Relaxed structures from a DFT study of Ce on Hf's site in HfZrO4 (Cmmm)

They can include metastable forms and reference structures, such as a clean host or a free molecule. Learned potentials proposed many of the starting structures, and made any amorphous part.

A periodic cell (CeHf11O48Zr12), relaxed in r2SCAN with forces of up to 0.12 eV/Å left:
72
Lattice="6.855 -6.8707 0 -6.855 -6.8707 0 0 0 -9.7154" pbc="T T T"
Zr 0.001 -10.287 -8.087
O -3.413 -8.986 -8.098
O 3.414 -8.986 -8.098
O 0.002 -8.19 -8.095
Zr -3.38 -6.875 -8.084
Zr 3.38 -6.873 -8.084
O 0.002 -5.556 -8.095
O -3.411 -4.76 -8.098
O 3.415 -4.76 -8.099
Zr 0 -3.46 -8.084
O 0 -12.376 -7.959
O 0.003 -1.371 -7.958
O -1.349 -10.277 -6.472
O 1.351 -10.279 -6.472
O -4.76 -6.872 -6.482
O -2.068 -6.873 -6.458
Hf 0.001 -6.872 -6.47
O 2.07 -6.873 -6.458
O 4.762 -6.874 -6.483
O -1.349 -3.469 -6.472
O 1.351 -3.469 -6.472
Hf -3.427 -3.439 -6.476
Hf 3.429 -3.439 -6.475
Hf 0 -0.001 -6.433
O 0.001 -12.4 -4.858
Zr 0.001 -10.293 -4.859
O -3.445 -8.986 -4.858
O 3.446 -8.986 -4.859
O 0.002 -8.191 -4.859
Zr -3.445 -6.873 -4.858
Zr 3.447 -6.874 -4.858
O 0.001 -5.555 -4.859
O -3.444 -4.761 -4.859
O 3.446 -4.761 -4.859
Zr 0.001 -3.452 -4.858
O 0.001 -1.346 -4.859
O -2.068 -6.874 -3.259
O 2.07 -6.873 -3.259
Hf 0.002 -0.002 -3.282
O -1.349 -10.279 -3.245
O 1.351 -10.279 -3.245
O -4.76 -6.872 -3.234
Hf 0.002 -6.873 -3.249
O 4.762 -6.873 -3.235
O -1.349 -3.468 -3.245
O 1.351 -3.47 -3.245
Hf -3.427 -3.437 -3.242
Hf 3.428 -3.438 -3.242
O 0 -12.377 -1.757
O 0 -1.371 -1.759
Zr 0 -10.286 -1.632
O -3.413 -8.986 -1.619
O 3.413 -8.987 -1.619
O 0.002 -8.19 -1.623
Zr -3.378 -6.873 -1.634
Zr 3.382 -6.873 -1.633
O -0.001 -5.556 -1.622
O -3.411 -4.76 -1.619
O 3.414 -4.76 -1.619
Zr 0.001 -3.462 -1.631
O -1.341 -10.342 -0.001
O 1.342 -10.345 -0.001
O -4.663 -6.873 -0.001
O -2.05 -6.874 -0.001
Hf 0.001 -6.874 0
O 2.053 -6.872 -0.002
O 4.666 -6.875 -0.001
Hf -3.428 -3.438 -0.001
O -1.34 -3.4 -0.001
O 1.342 -3.402 -0.002
Hf 3.428 -3.438 -0.002
Ce 0.001 -0.004 -0.001

A periodic cell (CeHf11O48Zr12, charge +2), relaxed in r2SCAN with forces of up to 0.32 eV/Å left:
72
Lattice="6.855 -6.8707 0 -6.855 -6.8707 0 0 0 -9.7154" pbc="T T T"
O -1.33 -10.354 -9.69
Hf 3.449 -10.243 -9.713
O -2.185 -6.89 -9.712
O 4.602 -6.804 -9.706
O -5.249 -6.246 -8.95
O 0.475 -12.535 -8.19
Zr 0.062 -10.22 -8.115
O -3.451 -8.914 -8.113
O 3.395 -8.931 -8.087
O -0.014 -8.208 -8.08
Zr 3.285 -6.822 -8.092
O -0.054 -5.609 -8.136
O -3.274 -4.69 -8.099
O 3.353 -4.719 -8.119
Zr 0.008 -3.547 -8.076
Zr -3.351 -6.799 -7.997
O -0.044 -1.46 -7.897
O -1.323 -10.402 -6.554
O 4.79 -6.787 -6.562
Hf -3.426 -10.281 -6.488
O 1.361 -10.306 -6.481
Hf 3.452 -10.266 -6.471
Hf 0.01 -6.854 -6.451
O -1.333 -3.485 -6.457
O 1.354 -3.502 -6.473
O -4.775 -6.895 -6.441
O -2.086 -6.831 -6.439
O 2.063 -6.848 -6.427
Hf 0 -0.106 -6.401
O 0.008 -12.431 -4.905
Zr -0.006 -10.328 -4.876
O -3.415 -8.961 -4.867
O -0.028 -8.228 -4.898
Zr -3.498 -6.836 -4.876
Zr 3.518 -6.831 -4.878
O -3.448 -4.736 -4.862
O 3.458 -4.73 -4.869
Zr -0.003 -3.491 -4.855
O 0.008 -1.353 -4.85
O 3.482 -8.947 -4.85
O -0.004 -5.592 -4.843
Hf 0.011 -13.686 -3.279
Hf -3.423 -10.281 -3.254
O 1.34 -10.33 -3.251
Hf 0.065 -6.961 -3.27
O -2.034 -6.87 -3.314
O 2.087 -6.866 -3.304
O 1.364 -3.532 -3.265
O -1.343 -10.339 -3.24
Hf 3.431 -10.275 -3.245
O -4.736 -6.815 -3.203
O 4.775 -6.82 -3.217
O -1.35 -3.518 -3.246
O 0.057 -1.471 -1.925
Zr -3.225 -6.822 -1.784
Zr 3.336 -6.824 -1.656
Zr 0.028 -3.569 -1.666
O -0.003 -12.503 -1.631
Zr 0.004 -10.405 -1.625
O -3.472 -8.906 -1.609
O 3.434 -8.943 -1.64
O -0.054 -8.254 -1.641
O -0.063 -5.636 -1.629
O -3.413 -4.752 -1.583
O 3.393 -4.718 -1.615
Ce -0.206 -0.446 -0.086
Hf -3.418 -10.263 -0.003
O 1.369 -10.275 -0.021
Hf -0.057 -6.957 -0.031
O 1.984 -6.874 -0.03
O 1.328 -3.349 -0.009
O -1.3 -3.234 -0.037

A periodic cell (CeHf11O48Zr12, charge -2), relaxed in r2SCAN with forces of up to 0.28 eV/Å left:
72
Lattice="6.855 -6.8707 0 -6.855 -6.8707 0 0 0 -9.7154" pbc="T T T"
Ce 0.001 -13.666 -9.704
O 1.339 -10.362 -9.704
O -1.337 -10.342 -9.713
O -2.038 -6.874 -9.688
O 4.618 -6.907 -9.699
Hf 0.003 -6.837 -9.708
Hf -3.428 -3.443 -9.708
O -1.347 -3.402 -9.705
O 1.348 -3.422 -9.71
Hf 3.43 -3.444 -9.708
Zr -0.001 -10.268 -8.065
O -3.419 -8.995 -8.094
O 3.4 -8.993 -8.092
O 0.012 -8.166 -8.094
Zr -3.405 -6.878 -8.076
Zr 3.373 -6.877 -8.081
O -0.003 -5.541 -8.078
O -3.421 -4.758 -8.081
O 3.427 -4.758 -8.083
Zr 0.002 -3.428 -8.074
O -0.006 -12.3 -7.851
O 0.017 -1.39 -7.91
Hf -3.425 -10.304 -6.467
Hf 3.426 -10.304 -6.466
O -1.358 -10.214 -6.454
O 1.357 -10.236 -6.452
O -2.063 -6.879 -6.459
Hf -0.006 -6.868 -6.459
O -1.355 -3.462 -6.461
O 1.357 -3.477 -6.46
O -4.757 -6.883 -6.445
O 2.058 -6.865 -6.446
O 4.748 -6.891 -6.449
Hf 6.846 -6.877 -6.441
O -0.005 -12.392 -4.853
Zr -0.001 -10.299 -4.854
O -3.453 -8.988 -4.851
O 3.44 -8.988 -4.85
Zr 3.418 -6.87 -4.85
O -0.005 -5.546 -4.851
O -3.442 -4.755 -4.851
O 3.456 -4.755 -4.851
Zr 0.005 -3.441 -4.851
O 0.009 -1.343 -4.851
O 0.01 -8.176 -4.849
Zr -3.426 -6.87 -4.85
Hf -6.849 -6.874 -3.264
O -2.058 -6.894 -3.259
O 4.759 -6.899 -3.259
Hf -3.424 -10.303 -3.236
Hf 3.428 -10.302 -3.234
O -1.355 -10.222 -3.246
O 1.359 -10.238 -3.249
O -4.747 -6.867 -3.246
Hf 0.005 -6.865 -3.241
O 2.062 -6.866 -3.237
O -1.354 -3.461 -3.246
O 1.357 -3.484 -3.237
O -0.01 -12.305 -1.846
O 0.001 -1.389 -1.792
Zr 0.005 -10.267 -1.638
O -3.414 -8.994 -1.609
O 3.404 -8.996 -1.608
O 0.004 -8.166 -1.607
Zr -3.365 -6.875 -1.619
Zr 3.409 -6.875 -1.625
O -0.014 -5.541 -1.622
O -3.406 -4.758 -1.617
O 3.439 -4.759 -1.618
Zr -0.002 -3.426 -1.628
O -4.614 -6.873 -0.003
O 2.041 -6.852 -0.012

A periodic cell (CeHf11O48Zr12, charge -2, atomic moments summing to 1.7 μB), relaxed in r2SCAN with forces of up to 0.11 eV/Å left:
72
Lattice="6.855 -6.8707 0 -6.855 -6.8707 0 0 0 -9.7154" pbc="T T T"
O 1.337 -10.352 -9.713
O 4.597 -6.877 -9.71
O -1.336 -3.392 -9.713
O 1.337 -3.403 -9.714
Zr -0.004 -10.297 -8.079
O -3.414 -8.996 -8.095
O 3.406 -8.997 -8.095
O 0.006 -8.189 -8.092
Zr -3.375 -6.876 -8.09
Zr 3.371 -6.871 -8.09
O -0.001 -5.56 -8.093
O -3.405 -4.751 -8.096
O 3.412 -4.748 -8.095
Zr -0.001 -3.454 -8.077
O 0.008 -12.322 -7.868
O 0.004 -1.426 -7.872
O -1.352 -10.241 -6.46
O 1.353 -10.25 -6.46
O -4.76 -6.87 -6.483
Hf -0.002 -6.873 -6.469
O 4.758 -6.878 -6.477
O -1.351 -3.497 -6.458
O 1.354 -3.505 -6.465
Hf -3.427 -3.437 -6.475
Hf 3.429 -3.438 -6.475
O -2.058 -6.877 -6.449
O 2.058 -6.868 -6.447
Hf 6.849 -6.874 -6.438
O -0.002 -12.391 -4.86
Zr -0.002 -10.297 -4.861
O -3.461 -8.992 -4.859
O 3.455 -8.992 -4.858
O 0.004 -8.19 -4.858
Zr -3.447 -6.874 -4.858
Zr 3.446 -6.873 -4.861
O 0.001 -5.556 -4.859
O -3.455 -4.755 -4.859
O 3.46 -4.754 -4.859
Zr 0.008 -3.448 -4.858
O 0.006 -1.355 -4.857
O 1.354 -10.25 -3.261
O -1.351 -10.245 -3.254
Hf -6.848 -6.87 -3.279
O -2.056 -6.878 -3.273
O 2.061 -6.868 -3.266
O -1.351 -3.499 -3.261
O 1.353 -3.506 -3.251
O -4.756 -6.869 -3.239
Hf 0.004 -6.873 -3.249
O 4.762 -6.874 -3.237
Hf -3.426 -3.438 -3.242
Hf 3.428 -3.438 -3.243
O -0.013 -1.426 -1.853
O 0 -12.322 -1.842
Zr 0.006 -10.295 -1.64
O -3.41 -8.999 -1.623
O 3.409 -8.994 -1.622
O 0.004 -8.188 -1.626
Zr -3.367 -6.876 -1.628
Zr 3.38 -6.87 -1.626
O -0.008 -5.559 -1.624
O -3.402 -4.75 -1.621
O 3.415 -4.749 -1.621
Zr -0.002 -3.452 -1.636
O -1.336 -10.339 -0.007
O -4.593 -6.868 -0.007
O -2.027 -6.879 0.001
Hf 0.002 -6.875 -0.001
O 2.029 -6.869 -0.002
Hf -3.428 -3.437 -0.001
Hf 3.428 -3.437 0
Ce 0.003 -0.006 -0.001

A periodic cell (CeHf11O48Zr12, charge -1, atomic moments summing to 0.9 μB), relaxed in r2SCAN with forces of up to 0.32 eV/Å left:
72
Lattice="6.855 -6.8707 0 -6.855 -6.8707 0 0 0 -9.7154" pbc="T T T"
Zr 0.002 -10.294 -8.079
O -3.411 -8.992 -8.095
O 3.411 -8.992 -8.095
O 0.003 -8.185 -8.091
Zr -3.378 -6.873 -8.091
Zr 3.376 -6.873 -8.09
O 0.002 -5.563 -8.091
O -3.411 -4.755 -8.095
O 3.411 -4.755 -8.095
Zr 0.001 -3.454 -8.079
O 0.003 -12.318 -7.865
O 0.001 -1.429 -7.865
O -1.356 -10.245 -6.462
O 1.359 -10.246 -6.46
O -4.751 -6.874 -6.478
O -2.063 -6.873 -6.452
Hf 0 -6.873 -6.469
O 4.753 -6.873 -6.478
O -1.357 -3.502 -6.462
O 1.359 -3.5 -6.461
Hf -3.427 -3.438 -6.475
Hf 3.428 -3.438 -6.474
O 2.064 -6.873 -6.45
Hf 0 -0.003 -6.443
O 0.001 -12.394 -4.859
Zr 0.001 -10.296 -4.859
O -3.459 -8.988 -4.859
O 3.461 -8.988 -4.859
O 0 -8.189 -4.859
Zr -3.442 -6.873 -4.859
Zr 3.444 -6.873 -4.859
O 0.002 -5.558 -4.859
O -3.459 -4.759 -4.858
O 3.46 -4.758 -4.859
Zr 0.001 -3.45 -4.859
O 0.001 -1.353 -4.859
O -1.357 -10.246 -3.256
O 1.358 -10.244 -3.255
O -2.062 -6.873 -3.268
O 2.065 -6.873 -3.265
O -1.357 -3.5 -3.257
O 1.358 -3.502 -3.255
Hf 0.002 -0.002 -3.275
O -4.75 -6.874 -3.239
Hf 0.002 -6.873 -3.249
O 4.753 -6.872 -3.239
Hf -3.427 -3.438 -3.243
Hf 3.428 -3.438 -3.243
O 0.001 -12.318 -1.852
O -0.002 -1.429 -1.853
Zr 0 -10.293 -1.638
O -3.409 -8.992 -1.622
O 3.412 -8.992 -1.622
O 0 -8.184 -1.626
Zr -3.373 -6.873 -1.627
Zr 3.381 -6.873 -1.626
O -0.001 -5.562 -1.626
O -3.409 -4.755 -1.622
O 3.413 -4.755 -1.621
Zr 0 -3.454 -1.638
O -1.343 -10.339 0
O 1.344 -10.339 -0.002
O -4.585 -6.872 -0.003
O -2.032 -6.875 0
Hf 0.001 -6.874 -0.001
O 2.034 -6.873 -0.002
O 4.588 -6.874 0.001
Hf -3.427 -3.438 -0.001
O -1.343 -3.407 0
O 1.344 -3.407 -0.002
Hf 3.428 -3.438 -0.001
Ce 0.001 -0.002 -0.001

A periodic cell (CeHf23O96Zr24), relaxed in r2SCAN with forces of up to 0.13 eV/Å left:
144
Lattice="-13.71 0 0 -6.855 -6.8707 9.7154 -6.855 6.8707 9.7154" pbc="T T T"
O -11.517 0 0
O -8.909 0 0
Hf -6.855 0 0
O -4.8 0 0
O -2.192 -0.001 0
Zr -10.24 0 1.639
Zr -3.47 0 1.638
Hf -6.855 0 3.243
O -15.804 0 3.251
Hf -13.71 0 3.318
O -11.616 0 3.251
O -8.925 -0.001 3.264
O -4.784 0 3.264
Zr -6.855 -3.429 4.851
O -17.129 -2.113 4.858
O -10.291 -2.113 4.858
O -13.71 -1.331 4.918
O -6.855 -1.32 4.859
Zr -17.129 0 4.869
Zr -10.29 0 4.869
O -13.71 1.331 4.918
O -6.855 1.32 4.859
O -17.129 2.112 4.857
O -10.29 2.112 4.858
Zr -6.855 3.428 4.851
Hf -17.139 -3.433 6.476
O -15.058 -3.441 6.482
O -12.362 -3.442 6.482
Hf -10.281 -3.433 6.476
O -8.203 -3.41 6.466
O -5.507 -3.41 6.466
O -15.792 0 6.494
Hf -13.71 0 6.517
O -11.628 0 6.494
O -8.934 0 6.482
Hf -6.855 0 6.473
O -4.776 0 6.482
Hf -17.139 3.433 6.476
O -15.058 3.442 6.482
O -12.362 3.441 6.483
Hf -10.281 3.433 6.476
O -8.203 3.41 6.465
O -5.506 3.409 6.466
O -6.856 -5.507 7.933
O -6.855 5.506 7.932
O -13.71 -5.55 8.091
O -17.129 -4.76 8.09
O -10.29 -4.76 8.09
Zr -13.71 -3.443 8.098
Zr -6.855 -3.421 8.083
O -17.146 -2.115 8.104
O -10.274 -2.115 8.104
O -13.71 -1.33 8.114
O -6.855 -1.32 8.099
Zr -17.144 0 8.101
Zr -10.276 0 8.101
O -13.71 1.33 8.114
O -6.855 1.32 8.099
O -17.146 2.115 8.104
O -10.274 2.115 8.104
Zr -13.71 3.443 8.098
Zr -6.855 3.42 8.083
O -17.13 4.76 8.09
O -10.29 4.76 8.09
O -13.71 5.55 8.091
O -19.225 -3.486 9.716
O -8.195 -3.485 9.715
Hf -17.137 -3.446 9.716
O -15.057 -3.445 9.716
O -12.363 -3.446 9.716
Hf -10.283 -3.446 9.716
O -18.489 0 9.715
O -15.793 0 9.716
Hf -13.71 0 9.716
O -11.626 0 9.716
O -8.931 0 9.716
Hf -6.855 -0.001 9.716
Hf -17.137 3.446 9.716
O -15.057 3.446 9.715
O -12.363 3.445 9.716
Hf -10.283 3.446 9.716
O -19.225 3.486 9.716
O -8.195 3.487 9.716
Ce -6.855 6.869 9.715
O -13.71 -5.55 11.34
O -17.13 -4.76 11.341
O -10.29 -4.76 11.341
Zr -20.565 -3.421 11.348
Zr -13.71 -3.443 11.334
O -17.146 -2.115 11.327
O -10.274 -2.115 11.327
O -20.565 -1.32 11.333
O -13.71 -1.33 11.317
Zr -17.144 0 11.33
Zr -10.276 0 11.33
O -20.565 1.32 11.332
O -13.71 1.33 11.317
O -17.146 2.115 11.327
O -10.274 2.115 11.327
Zr -20.565 3.42 11.349
Zr -13.71 3.443 11.333
O -17.13 4.76 11.342
O -10.29 4.76 11.342
O -13.71 5.55 11.34
O -20.565 -5.507 11.499
O -20.564 5.506 11.499
O -15.058 -3.441 12.949
O -12.362 -3.442 12.949
O -22.644 0 12.949
O -18.486 0 12.949
O -15.792 0 12.938
Hf -13.71 0 12.914
O -11.628 0 12.937
O -15.058 3.442 12.949
O -12.362 3.441 12.949
O -21.913 -3.41 12.966
O -19.217 -3.41 12.966
Hf -17.139 -3.433 12.955
Hf -10.281 -3.433 12.955
Hf -20.565 0 12.958
O -21.913 3.41 12.965
O -19.217 3.41 12.966
Hf -17.139 3.433 12.955
Hf -10.281 3.433 12.955
O -13.71 -1.331 14.513
O -13.71 1.331 14.513
Zr -20.565 -3.428 14.58
O -17.129 -2.113 14.574
O -10.291 -2.113 14.574
O -20.564 -1.32 14.572
Zr -17.129 0 14.562
Zr -10.29 0 14.563
O -20.565 1.32 14.572
O -17.129 2.112 14.573
O -10.29 2.112 14.573
Zr -20.565 3.428 14.581
Hf -13.71 0 16.113
O -22.635 0 16.167
Hf -20.565 0 16.188
O -18.494 0 16.167
O -15.804 0 16.18
O -11.616 0 16.18
Zr -23.949 0 17.793
Zr -17.18 0 17.792

A periodic cell (CeHf23O96Zr24, charge +2), relaxed in r2SCAN with forces of up to 0.16 eV/Å left:
144
Lattice="-13.71 0 0 -6.855 -6.8707 9.7154 -6.855 6.8707 9.7154" pbc="T T T"
O -9.081 0.002 0.011
Zr -3.557 0.014 1.643
Zr -10.216 0.062 1.771
O -15.77 0.069 3.192
O -11.619 -0.025 3.345
O -8.936 0.02 3.308
Hf -6.849 0.003 3.257
O -4.791 0.001 3.293
Hf -13.695 -0.106 3.382
O -6.866 -1.345 4.85
Zr -6.843 3.416 4.846
O -17.107 -2.108 4.854
O -10.279 -2.103 4.874
O -13.719 -1.36 4.929
Zr -17.088 0.011 4.869
Zr -10.288 0.018 4.939
O -13.706 1.297 4.901
O -6.861 1.296 4.872
O -17.109 2.117 4.869
O -10.283 2.128 4.866
Zr -13.704 3.403 4.859
O -15.062 -3.47 6.49
O -12.361 -3.468 6.483
O -8.194 -3.482 6.48
O -5.511 -3.465 6.467
Hf -17.145 -3.419 6.474
Hf -10.274 -3.429 6.477
Hf -6.836 -0.066 6.465
O -15.78 0.011 6.495
Hf -13.706 0.005 6.544
O -11.627 0.01 6.526
O -8.917 -0.009 6.516
O -4.756 -0.009 6.466
O -5.491 3.348 6.454
Hf -17.137 3.441 6.473
O -15.057 3.442 6.481
O -12.364 3.434 6.482
Hf -10.271 3.438 6.486
O -8.195 3.368 6.464
O -6.794 5.4 7.783
O -6.834 -5.645 8.045
Zr -6.837 3.301 8.048
O -13.78 -5.578 8.085
O -17.16 -4.775 8.112
O -10.301 -4.758 8.094
Zr -6.847 -3.547 8.094
Zr -13.699 -3.45 8.102
O -17.124 -2.111 8.097
O -10.258 -2.118 8.107
O -6.845 -1.395 8.087
O -13.709 -1.338 8.111
Zr -17.134 0.01 8.1
Zr -10.267 0.001 8.122
O -13.715 1.327 8.121
O -6.839 1.251 8.109
O -17.151 2.143 8.113
O -10.244 2.127 8.126
Zr -13.709 3.434 8.099
O -17.202 4.828 8.104
O -10.289 4.785 8.088
O -13.776 5.549 8.093
Ce -7.045 6.422 9.633
O -9.105 -6.829 9.733
O -12.352 -3.461 9.715
O -19.196 -3.44 9.707
Hf -17.11 -3.417 9.732
O -15.041 -3.439 9.711
Hf -10.268 -3.439 9.718
Hf -6.837 -0.087 9.684
O -18.484 -0.009 9.708
O -15.794 0.01 9.717
Hf -13.712 -0.009 9.724
O -11.622 -0.001 9.72
O -8.909 -0.029 9.714
O -19.248 3.542 9.714
Hf -17.142 3.477 9.72
O -15.069 3.471 9.713
O -12.36 3.467 9.714
Hf -10.284 3.47 9.716
O -8.164 3.626 9.694
Hf -13.787 6.862 9.725
O -11.727 6.866 9.707
O -8.17 -3.538 9.75
O -18.972 -6.236 10.522
O -20.104 -5.669 11.274
O -13.757 -5.564 11.339
O -10.329 -4.765 11.334
Zr -20.497 -3.36 11.326
Zr -13.695 -3.448 11.333
O -17.151 -2.088 11.335
O -10.242 -2.119 11.336
O -20.542 -1.351 11.348
O -13.708 -1.34 11.315
Zr -17.147 0.027 11.324
Zr -10.257 0.002 11.302
O -20.568 1.265 11.303
O -13.719 1.327 11.314
O -10.237 2.125 11.308
O -17.163 2.15 11.322
Zr -13.715 3.435 11.333
O -17.197 4.823 11.33
O -13.759 5.556 11.344
O -17.014 -4.71 11.379
Zr -20.567 3.323 11.369
O -10.293 4.777 11.355
O -20.604 5.416 11.571
O -21.87 -3.564 12.9
O -12.344 -3.471 12.946
Hf -10.265 -3.451 12.948
O -22.64 -0.001 12.941
O -15.792 0.005 12.931
Hf -13.723 -0.02 12.906
O -11.633 0.007 12.894
O -15.069 3.448 12.941
O -12.366 3.437 12.944
O -19.199 -3.444 12.966
Hf -17.108 -3.393 12.975
O -15.033 -3.417 12.959
Hf -20.556 -0.006 12.974
O -18.482 0.006 12.957
O -21.916 3.356 12.977
O -19.225 3.382 12.977
Hf -10.284 3.428 12.954
Hf -17.148 3.463 12.96
O -13.686 -1.335 14.517
Zr -10.345 0.004 14.482
O -13.703 1.323 14.498
O -17.109 -2.09 14.599
O -10.276 -2.111 14.556
O -20.572 -1.352 14.556
Zr -17.095 0.019 14.555
O -20.559 1.291 14.577
O -17.126 2.125 14.562
O -10.299 2.109 14.572
Zr -20.575 3.379 14.597
Zr -13.718 3.429 14.561
O -22.614 -0.001 16.09
Hf -13.705 0.03 16.092
Hf -20.52 -0.033 16.181
O -18.497 0.005 16.153
O -15.798 0.023 16.208
O -11.592 0.027 16.181
Zr -23.805 0.038 17.62
Zr -17.235 0.025 17.786

A periodic cell (CeHf23O96Zr24, charge -1, atomic moments summing to 0.9 μB), relaxed in r2SCAN:
144
Lattice="-13.71 0 0 -6.855 -6.8707 9.7154 -6.855 6.8707 9.7154" pbc="T T T"
O -11.45 0.001 0
O -8.892 -0.001 0.001
Hf -6.855 0 0
O -4.818 0.001 0
O -2.26 -0.001 0
Ce 0 0.001 0
Zr -10.238 -0.001 1.63
Zr -3.472 0.001 1.63
Hf -6.855 0 3.249
O -15.812 0.001 3.254
Hf -13.71 0 3.318
O -11.608 -0.001 3.254
O -8.92 0 3.273
O -4.79 0 3.273
Zr -6.855 -3.429 4.851
O -17.119 -2.113 4.854
O -10.3 -2.113 4.854
O -13.709 -1.338 4.936
O -6.855 -1.32 4.858
Zr -17.128 0 4.862
Zr -10.291 0 4.862
O -13.71 1.338 4.935
O -6.855 1.32 4.858
O -17.12 2.113 4.854
O -10.3 2.113 4.854
Zr -6.855 3.428 4.851
Hf -17.141 -3.429 6.475
O -15.058 -3.445 6.486
O -12.361 -3.446 6.486
Hf -10.278 -3.429 6.475
O -8.209 -3.381 6.453
O -5.5 -3.38 6.453
O -15.794 0 6.497
Hf -13.71 0 6.513
O -11.626 0.001 6.497
O -8.935 0 6.484
Hf -6.855 0 6.48
O -4.775 0 6.484
Hf -17.141 3.429 6.475
O -15.058 3.446 6.486
O -12.361 3.446 6.486
Hf -10.278 3.429 6.475
O -8.209 3.381 6.453
O -5.5 3.381 6.453
O -6.851 -5.461 7.843
O -6.858 5.462 7.843
O -13.711 -5.549 8.089
O -17.128 -4.757 8.083
O -10.291 -4.756 8.084
Zr -13.71 -3.446 8.097
Zr -6.855 -3.436 8.076
O -17.147 -2.115 8.109
O -10.275 -2.114 8.108
O -13.71 -1.332 8.117
O -6.854 -1.316 8.099
Zr -17.144 0 8.1
Zr -10.276 0 8.1
O -13.71 1.332 8.117
O -6.855 1.317 8.099
O -17.146 2.114 8.108
O -10.274 2.115 8.109
Zr -13.71 3.446 8.097
Zr -6.855 3.437 8.076
O -17.129 4.756 8.084
O -10.292 4.757 8.083
O -13.71 5.549 8.089
O -19.226 -3.498 9.715
Hf -17.141 -3.453 9.716
O -15.059 -3.452 9.715
O -12.361 -3.452 9.715
Hf -10.278 -3.451 9.716
O -8.194 -3.494 9.715
O -18.487 0 9.716
O -15.794 0 9.715
Hf -13.71 0 9.715
O -11.626 0 9.716
O -8.933 0 9.715
Hf -6.855 0 9.716
O -19.225 3.494 9.716
Hf -17.141 3.451 9.716
O -15.059 3.452 9.716
O -12.36 3.452 9.716
Hf -10.278 3.453 9.716
O -8.193 3.497 9.716
O -13.71 -5.549 11.342
O -17.128 -4.757 11.348
O -10.291 -4.756 11.347
Zr -13.71 -3.446 11.334
O -17.146 -2.115 11.322
O -10.274 -2.115 11.323
O -20.564 -1.316 11.332
O -13.71 -1.332 11.314
Zr -17.144 0 11.331
Zr -10.275 0 11.331
O -20.565 1.317 11.332
O -13.71 1.332 11.314
O -17.145 2.114 11.323
O -10.273 2.115 11.322
Zr -13.71 3.446 11.334
O -17.129 4.756 11.347
O -10.292 4.757 11.348
O -13.709 5.549 11.342
Zr -20.565 -3.436 11.355
Zr -20.565 3.437 11.355
O -20.562 -5.461 11.588
O -20.568 5.462 11.587
O -15.059 -3.446 12.945
O -12.361 -3.446 12.945
O -22.645 0 12.947
O -18.485 0 12.947
O -15.794 -0.001 12.934
Hf -13.71 0 12.917
O -11.625 0 12.934
O -15.058 3.446 12.944
O -12.361 3.445 12.945
O -21.919 -3.381 12.978
O -19.21 -3.38 12.978
Hf -17.141 -3.429 12.956
Hf -10.279 -3.429 12.956
Hf -20.565 0 12.951
O -21.919 3.38 12.978
O -19.21 3.382 12.978
Hf -17.141 3.429 12.956
Hf -10.278 3.429 12.956
O -13.709 -1.338 14.495
O -13.71 1.338 14.495
Zr -20.565 -3.429 14.58
O -17.12 -2.113 14.577
O -10.3 -2.113 14.577
O -20.564 -1.32 14.573
Zr -17.128 0 14.569
Zr -10.291 0 14.569
O -20.564 1.32 14.573
O -17.12 2.113 14.577
O -10.3 2.113 14.577
Zr -20.565 3.429 14.58
Hf -13.709 0 16.112
O -22.63 0 16.158
Hf -20.565 0 16.182
O -18.499 0 16.158
O -15.812 0.001 16.177
O -11.608 -0.001 16.177
Zr -23.947 -0.001 17.802
Zr -17.181 0.001 17.801

A periodic cell (CeHf11O48Zr12, charge +2), relaxed in HSE06 with forces of up to 0.36 eV/Å left:
72
Lattice="6.855 -6.8707 0 -6.855 -6.8707 0 0 0 -9.7154" pbc="T T T"
O -1.316 -10.353 -9.69
Hf 3.45 -10.243 -9.714
O -2.21 -6.885 -9.708
O 4.601 -6.808 -9.706
O -5.266 -6.242 -8.952
O 0.478 -12.54 -8.216
Zr 0.063 -10.217 -8.115
O -3.459 -8.906 -8.113
O 3.396 -8.925 -8.087
O -0.017 -8.215 -8.082
Zr 3.291 -6.822 -8.094
O -0.053 -5.604 -8.134
O -3.279 -4.698 -8.096
O 3.355 -4.726 -8.117
Zr 0.013 -3.55 -8.075
Zr -3.358 -6.795 -7.989
O -0.037 -1.466 -7.91
O -1.31 -10.397 -6.554
O 4.779 -6.791 -6.556
Hf -3.424 -10.28 -6.489
O 1.35 -10.307 -6.485
Hf 3.455 -10.264 -6.471
O -1.319 -3.486 -6.459
O 1.343 -3.505 -6.472
O -4.762 -6.886 -6.428
Hf 0.011 -6.856 -6.449
O 2.077 -6.85 -6.435
O -2.097 -6.836 -6.449
Hf 0.002 -0.109 -6.404
O 0.007 -12.427 -4.904
Zr -0.006 -10.331 -4.88
O -3.415 -8.953 -4.867
O 3.48 -8.938 -4.852
O -0.025 -8.236 -4.894
Zr -3.487 -6.835 -4.875
Zr 3.516 -6.829 -4.877
O -3.444 -4.742 -4.861
O 3.461 -4.737 -4.869
Zr -0.003 -3.492 -4.855
O 0.008 -1.359 -4.856
O -0.005 -5.586 -4.845
Hf 0.012 -13.684 -3.277
Hf -3.422 -10.28 -3.254
O 1.328 -10.328 -3.253
Hf 0.065 -6.962 -3.27
O -2.048 -6.87 -3.298
O 2.099 -6.865 -3.293
O 1.352 -3.531 -3.265
O -1.33 -10.337 -3.243
Hf 3.43 -10.273 -3.246
O -4.723 -6.82 -3.212
O 4.762 -6.827 -3.22
O -1.338 -3.514 -3.248
O 0.061 -1.468 -1.902
Zr -3.231 -6.82 -1.782
Zr 3.339 -6.822 -1.651
Zr 0.027 -3.571 -1.671
O -0.001 -12.493 -1.636
Zr 0.003 -10.408 -1.627
O -3.473 -8.899 -1.608
O 3.434 -8.935 -1.639
O -0.058 -8.257 -1.639
O -0.064 -5.627 -1.626
O -3.416 -4.758 -1.586
O 3.395 -4.725 -1.617
Ce -0.216 -0.445 -0.078
Hf -3.418 -10.264 -0.002
O 1.356 -10.265 -0.022
Hf -0.055 -6.955 -0.032
O 1.997 -6.872 -0.027
O 1.317 -3.363 -0.012
O -1.287 -3.245 -0.036
